- rhombohedral Ta2NiAl3 (#166): PBEsol formation energy per atom -0.46 eV atom⁻¹
- chalcopyrite CdSiP2: PET-OMAD-S (machine-learned potential) mean atomic volume 20.9 Å³ per atom
- GeSb2Se4 (R-3m), -2.25% uniaxial strain along [0001], other dimensions held: rVV10 (remark: without LO-TO splitting) top zone-centre optical mode 195 cm⁻¹
- orthorhombic TiPt5 (#65): vdW-DF-C09 theoretical band gap 0.00 eV
- ZrIrAgIn (F-43m), on the lattice of ZrIrCuIn: PBEsol (remark: without LO-TO splitting) top zone-centre optical mode 203 cm⁻¹
- In5As2P3 (R3m): LDA mean atomic volume 26.0 Å³ per atom
- tetragonal KBaSb (#129): r2SCAN0 theoretical band gap 2.21 eV
- rhombohedral Cs2AuI (#166): vdW-DF2 Hill shear modulus 4.53 GPa, Hill-averaged Young's modulus 11.77 GPa, single-crystal elastic constant C11 15.71 GPa, single-crystal elastic constant C12 5.22 GPa, single-crystal elastic constant C13 8.42 GPa
- tetragonal PbTiO3 (#99), +1.5% uniaxial strain along [110], other dimensions held: r2SCAN theoretical band gap 2.13 eV
- tetragonal Li2NaTaS4 (#111), +3% biaxial strain in the (001) plane: PBEsol (remark: without LO-TO splitting) top zone-centre optical mode 437 cm⁻¹
- LiAlSe2 (I-42d): r2SCAN+D3(BJ)-ATM theoretical band gap 3.50 eV; vs experiment: LiAlSe2 (Pna21): band gap = 3.6 eV (powder, optical band gap)
- rhombohedral BaZrS3 (#167): r2SCAN+D3(BJ)-ATM (remark: doubtful) static ε_r 82.2; vs experiment: BaZrS3 (distorted perovskite (GdFeO3 type), Pnma): static permittivity = 80 (single crystal, impedance spectroscopy)
- tetragonal In2Al2NSb3 (#115): HSE06 minimum optical phonon frequency ω_min at the Γ point (imaginary modes negative) 41.94 cm⁻¹
- orthorhombic PtAgCu2 (#65): PET-OMat-S (machine-learned potential) mean atomic volume 14.1 Å³ per atom
- tetragonal FrTl2NbS4 (#121), -0.8% uniaxial strain along [110]: r2SCANh theoretical band gap 3.42 eV
- Ti2MoAu (Fm-3m): MS2 formation energy per atom -0.32 eV atom⁻¹